First-principles data

At the r²SCAN level, the (10-1) surface plane of ordered Hf0.5Zr0.5O2 in P2_1/c shows a surface energy of 1.40 J m-2. According to r²SCAN, K2Hg6Sn in P-3m1 has a bulk modulus of 25 GPa. At the PBEsol level, Hf4NbC5 in R-3m shows a shear modulus G of 200 GPa and a Young modulus of 480 GPa. According to r²SCAN, the (110) surface plane of indium(III) arsenide (remark: on (110), next to As and In) has a dissociative adsorption barrier of gas-phase H2 (r2SCAN) of 1.048 eV, a H2 dissociation TS energy (r2SCAN) of 1.05 eV and a r2SCAN energy of H2 fragments coadsorbed on neighboring sites of 0.15 eV. According to r²SCAN, PdIn in Pm-3m has a volume per atom of 17.4 Å³ per atom. According to r²SCAN, Ti2Ga3 in P4/m has a volume per atom of 15.5 Å³ per atom. When Ti2Ga3 (P4/m) is measured, the volume is 15.84 Å³/atom (diffraction). At the r2SCAN+rVV10 level, SrRuSi2 in P21/m shows a volume per atom of 19.1 Å³ per atom. According to r²SCAN, Mg2In in P-62m has a volume per atom of 22.5 Å³ per atom.